Calculated properties

triclinic Sn2Si7C (space group P1, triclinic), neutral V(Si) (site 1 of 7), 30-atom cell, from the pure elements by PBE (remark: doubtful: it includes the strain energy of another functional's geometry) -> formation energy 1.25 eV
hexagonal ScLa3 (space group P63/mmc, hexagonal) by PET-OMat-S (machine-learned potential) (remark: without LO-TO splitting) -> highest zone-center phonon frequency 131 cm⁻¹
AlNb2C MAX phase, (11-20)-oriented surface, 4.6 Å film by PBEsol -> density of states within about 0.2 eV of the Fermi level 0.494 states/eV per atom
monoclinic SnGeS2 (space group Cm, monoclinic), (010)-oriented surface, 7.8 Å film by LDA -> electron affinity 4.02 eV
3C-SiC, neutral V(Si), 54-atom cell, Si-rich by PBE -> formation energy 7.27 eV
monoclinic RuAs4 (space group P21/c, monoclinic), (010)-oriented surface, 5.1 Å film by PET-OMAD-S (machine-learned potential) -> surface energy 0.89 J/m²
PbCdSSe (space group R3m) by PBEsol -> computed band gap 0.57 eV
monoclinic MoWSi4 (space group C2/m, monoclinic) by AM05 (remark: doubtful: it includes the strain energy of another functional's geometry) -> formation energy -0.58 eV per atom
rhombohedral InBiO3 (space group R32, rhombohedral), neutral Bi(In), 30-atom cell, from the pure elements by PET-OMat-S (machine-learned potential) -> formation energy 0.85 eV
Ga6Se3Te2S, freestanding sheet by PW91 (remark: doubtful) -> electron affinity 3.58 eV
orthorhombic CaF2 (space group Pmc21, orthorhombic), (010)-oriented surface, 16.7 Å film by HSE06@PBE -> computed smallest direct gap 8.051 eV [experiment: bulk CaF2 (Fm-3m): smallest direct gap 12.1 eV (far-UV reflectance)]
tetragonal Cu2LaSi2 (space group I4/mmm, tetragonal), (100)-oriented surface, 8.2 Å film by PBE -> density of states within about 0.2 eV of the Fermi level 0.496 states/eV per atom
monoclinic TaTiSi4 (space group C2, monoclinic), Sn(Ta), 1 in 5 by PBE (remark: doubtful: it includes the strain energy of another functional's geometry) -> substitution energy 4.28 eV
rhombohedral Sr2N (space group R-3m, rhombohedral), (11-20)-oriented surface, 9.5 Å film by r2SCAN+D3(BJ) -> work function 2.18 eV
CsCl-type CsBr (space group Pm-3m) by PBEsol -> computed smallest direct gap 4.466 eV [experiment: band gap 7.3 eV]
monoclinic Al7GaP8 (space group Pm, monoclinic), S(P) (site 4 of 6), 1 in 16 by r2SCAN -> lattice constant a 6.325 Å, lattice constant b 7.759 Å, lattice constant c 6.698 Å, mean distance from the doped site to its 4 nearest neighbours 2.432 Å, change in volume per atom 0.063 %